Simulation summary

Crystal, Symmetry, System, Theory, Volume [Å3/atom], expt.
L12 MnNi3, -, -, DFT-PBEsol, 10.8, volume 11.60 Å³/atom (diffraction)
AuGaSSe, Cm, -, r²SCAN+D3(BJ), 22.3, -
WN, P63/mmc, -, DFT (LDA), 9.8, WN (P-6m2): volume 10.23 Å³/atom (diffraction)
NiAs-type TiSb, -, -, rSCAN, 21.9, volume 22.91 Å³/atom (diffraction)
InSrN, P42/mmc, -, DFT-PBE, 22.7, -
Al6P3As2Sb, Cm, -, PBEsol+D3, 22.5, -
CdBi2, P6/mmm, -, DFT (LDA), 27.9, -
Te, C2/m, -, DFT-PBEsol, 31.1, Te (P3221): volume 33.77 Å³/atom (diffraction)
HgMg3S2Se2, P3m1, -, DFT-PBE, 25.9, -
AlNb2, P63/mmc, -, MACE-MPA-0 (machine-learned potential), 17.1, -
sphalerite ZnTe, -, -, DFT-PBEsol, 27.9, volume 28.22 Å³/atom (diffraction)
Cs2SnGeBr6, P4/m, -, DFT-PBEsol, 35.3, -
La2Ti2O7 pyrochlore, -, uniaxial strain ε = +0.5% along [110], CHGNet 0.3.0 (machine-learned potential), 13.1, unstrained La2Ti2O7 (P21): volume 12.65 Å³/atom (diffraction)
Pd4Bi3Sb, P-6m2, -, DFT-PBEsol, 21.6, -
ZrOS, P3m1, -, DFT (LDA), 16.0, ZrOS (P213): volume 15.40 Å³/atom (diffraction)
stannite Cu2CdGeSe4, I-42m, biaxially strained by -3.6% in the (001) plane, PBEsol+U, 22.1, -